Calculated properties

When LaMnN2 (C2) is calculated with DFT-r2SCAN, the density is 6.20 g/cm³, the cohesive energy is 5.30 eV/atom and the states at Fermi level is 0.15 per eV per atom. We ran r2SCAN+D4 on AgAuS (P21/m) and found that its volume is 22.1 Å³ per atom. We ran DFT-PBE on SrCaSn (P-62m) and found that its net moment is 0.00 μB per atom. We ran r2SCAN+rVV10 on LiVO3 (C2/m) and found that its bulk modulus is 47 GPa. When LaMnAsO6 (P312) is calculated with DFT-r2SCAN, the energy of formation is -2.38 eV per atom. When RbPb2Br5 (I4/mcm) is calculated with r2SCAN+rVV10, the density is 5.88 g/cm³, the energy above competing phases is -22 meV/atom and the cohesive energy is 3.13 eV/atom. We ran DFT-r2SCAN on CoNiBe6 (P4/mmm) and found that its energy of formation is -0.20 eV per atom. When CuAlI4 (I-4) is calculated with DFT-HSE06, the computed least direct gap is 3.84 eV. When AgBa2ScO4 (P4/mmm) is calculated with DFT-HSE06, the computed band gap is 3.17 eV. When TiVSi (Pnma) is calculated with DFT-r2SCAN, the energy of formation is -0.71 eV per atom. When HgTe (P4/mcc) is calculated with DFT-HSE06, the computed band gap is 1.23 eV. In the lab, HgTe (F-43m) shows a band gap of 0.0 eV (300 K). When CrVTcO6 (P42nm) is calculated with r2SCAN+U, the energy of formation is -2.15 eV per atom. We ran DFT-r2SCAN on Li2P2S6 (C2/m) and found that its net moment is 0.00 μB per atom. We ran r2SCAN linear response, mean field on CsReCl4 (C2/c) (transition: Néel) and found that its mean-field Néel temperature by linear response is 418 K. We ran a test of r2SCAN+U's magnetic order (no splitting calculated) on MnPtO4 (Fdd2) and found that its mean altermagnetic splitting in HSE06 is 0.000 eV. When Mo2Ni7Zn (C2/m) is calculated with DFT-PBE, the density is 9.21 g/cm³, the energy above competing phases is 62 meV/atom, the cohesive energy is 4.77 eV/atom and the states at Fermi level is 0.76 per eV per atom. When Na2Cu6S5 (I-4m2) is calculated with DFT-r2SCAN, the energy of formation is -0.49 eV per atom. When LiCoF4 (P21) is calculated with DFT-r2SCAN, the largest altermagnetic splitting is 0.20 eV, the mean altermagnetic splitting is 0.027 eV and the lead of the best altermagnetic order over the best other is 0.0 meV per magnetic atom. When LiBaMnO4 (P63) is calculated with DFT-PBE, the density is 4.04 g/cm³, the energy above competing phases is 15 meV/atom and the cohesive energy is 5.01 eV/atom. When AlAs (Pbam) is calculated with r2SCAN+rVV10, the net moment is 0.00 μB per atom. When K2ReOF4 (P4/mmm) is calculated with DFT-r2SCAN, the volume is 17.1 Å³ per atom. We ran DFT-r2SCAN on GdC3 (Immm) and found that its energy of formation is -0.11 eV per atom. We ran DFT-PBE on LiSrSb (P-62m) and found that its computed least direct gap is 0.98 eV. When CeIn (Pm-3m) is calculated with DFT-r2SCAN, the net moment is 0.48 μB per atom. When NaCuZrTe3 (Pnma) is calculated with r2SCAN+rVV10, the energy of formation is -0.87 eV per atom. When Na6CaSeS3 (P63mc) is calculated with DFT-r2SCAN, the energy of formation is -1.38 eV per atom. When the (111) surface of L12 YPd3 (Pm-3m) is calculated with DFT-r2SCAN, the work function is 4.01 eV. When Cs2S (P4/nmm) is calculated with r2SCAN+rVV10, the volume is 40.2 Å³ per atom. In experiments on Cs2S (Pnma), the volume is 39.93 Å³/atom (diffraction). When RbBiSb (C2/m) is calculated with r2SCAN+rVV10, the net moment is 0.00 μB per atom. When PbMg2Se3 (P-3m1) is calculated with r2SCAN+rVV10, the energy of formation is -1.17 eV per atom. We ran DFT-r2SCAN on CuO (P6222) and found that its energy of formation is -0.68 eV per atom. As measured, CuO (C2/c) has a formation enthalpy of -156.06 kJ/mol (298 K). We ran DFT-HSE06 on K2Ba2OTe2 (I4/mmm) and found that its computed least direct gap is 2.87 eV, its density is 4.34 g/cm³ and its energy above competing phases is 100 meV/atom.